Simulation summary

Crystal & Space group & Case & Functional & Remark & Result & measured \\
\hline
intermetallic LaIrIn₃ & I4mm & - & DFT (PBEsol) & - & average volume per atom 23.9 Å³ per atom & - \\
Bi₂ClInSe₂Te₂ & Cm & - & rev-vdW-DF2 & doubtful: it includes the strain energy of another functional's geometry & enthalpy of mixing ΔH_mix from the C2/m end members Bi₂InSe₄Cl and Bi₂InTe₄Cl 17.03 meV/atom & - \\
gold aluminum telluride (AuAlTe₂) & I4̄2d & - & r2SCAN meta-GGA & - & average volume per atom 30.0 Å³ per atom & - \\
rocksalt zirconium nitride & - & +3% biaxial (111) strain at constant perpendicular cell length & r2SCAN+D3(BJ) & - & electronic density of states near the Fermi level (within about 0.2 eV) 0.339 states/eV per atom; mean magnitude of the group velocity on the Fermi surface 9.900 10⁵ m/s; intraband plasma frequency ωp (isotropic average) 8.498 eV; bare in-plane plasma frequency ωp,ab 8.485 eV; intraband plasma frequency ωp (E ∥ c) 8.523 eV; orientation-averaged ρλ product 6.987 10⁻¹⁶ Ω m² & ZrN (Fm-3m): plasma energy 8.08 eV (film, Drude-Lorentz fit to a published dielectric function), plasma energy 8.07 eV (at room temperature, by spectroscopic ellipsometry, on an epitaxial film), plasma energy 7.35 eV (film, 295 K, Drude-Lorentz fit to published optical spectra) \\
intermetallic CuIr₃ & Cmmm & [100] axis strained uniaxially by +2.4% & PET-OMat-S (machine-learned potential) & - & E_strain 6.687 meV/atom; σ_uniaxial (tensile > 0) 6.057 GPa & - \\
titanium monotelluride & I4₁md & - & DFT-LDA & - & lowest optical phonon frequency at Γ (imaginary shown as negative) 115.7 cm-1 & - \\
CdHg3Te2Se2 & C2 & - & PET-OMat-S (machine-learned potential) & - & bulk modulus B 37 GPa & - \\
sodium molybdenum thallium fluoride (NaMoTl₂F₆) & Fm3̄m & -1% isotropic strain within the (111) plane & HSE06 hybrid DFT & - & lowest optical phonon frequency at Γ (imaginary shown as negative) 19.96 cm-1 & - \\
SSc₂Se & R3m & - & MS2 & - & ΔHf -1.89 eV/atom & - \\
tellurium dioxide & C2/c & - & r2SCAN+D3(BJ) & - & average volume per atom 15.3 Å³ per atom & TeO2 (P41212): volume 14.66 Å³/atom (diffraction) \\
tungsten zirconium tantalum germanide (WZrTa₂Ge₂) & I4mm & - & DFT (PBEsol) & - & lowest optical phonon frequency at Γ (imaginary shown as negative) 76.45 cm-1 & - \\
AsBMg₃O₃ & P6₃/mmc & - & r2SCAN50 & - & calculated direct band gap 3.624 eV & - \\
intermetallic BaInGa₃ & I4̄m2 & - & HSE06 hybrid DFT & - & electronic density of states near the Fermi level (within about 0.2 eV) 0.211 states/eV per atom & - \\
hafnium zirconium iridium arsenide (HfZrIr₂As₂) & P4̄m2 & - & AM05 & - & average volume per atom 18.6 Å³ per atom & - \\
intermetallic TaNb₂W₂Mo & Cmmm & - & r2SCAN meta-GGA & - & electronic density of states near the Fermi level (within about 0.2 eV) 0.680 states/eV per atom & - \\
intermetallic Pd₃Hg & I4/mmm & - & HSE06 hybrid DFT & - & electronic density of states near the Fermi level (within about 0.2 eV) 0.338 states/eV per atom; mean magnitude of the group velocity on the Fermi surface 4.704 10⁵ m/s & - \\
tungsten aluminum oxide (WAlO₄) & Cmmm & - & PET-OMat-S (machine-learned potential) & doubtful: it relaxed to a cell whose proportions differ from the given one's by over 8%; without LO-TO splitting & ω_max(Γ) 823 cm-1 & - \\
MgCdZn3S5 & R3m & - & DFT (PBEsol) & - & ΔHf -0.89 eV/atom & - \\
intermetallic YNiHgSn₂ & I4̄m2 & - & HISS & without LO-TO splitting & ω_max(Γ) 219 cm-1 & - \\
Pd3Cu2Ge & Cmmm & -3% uniaxial strain along [010] & WC & - & electronic density of states near the Fermi level (within about 0.2 eV) 0.261 states/eV per atom & - \\
intermetallic Ir₂AuZn₃ & P4/mmm & - & rSCAN & - & calculated band gap Eg 0.00 eV & - \\
intermetallic MgScCu₂ & Immm & - & MS-PBEl & - & electronic density of states near the Fermi level (within about 0.4 eV) 0.604 states/eV per atom & - \\
ScY4N5 & I4/m & - & r2SCAN meta-GGA & - & ΔHf -1.98 eV/atom & - \\
copper nickel oxide (CuNiO₂) & C2/m & - & r2SCAN meta-GGA & doubtful & max. atomic spin moment ms 1.555 Bohr magnetons & - \\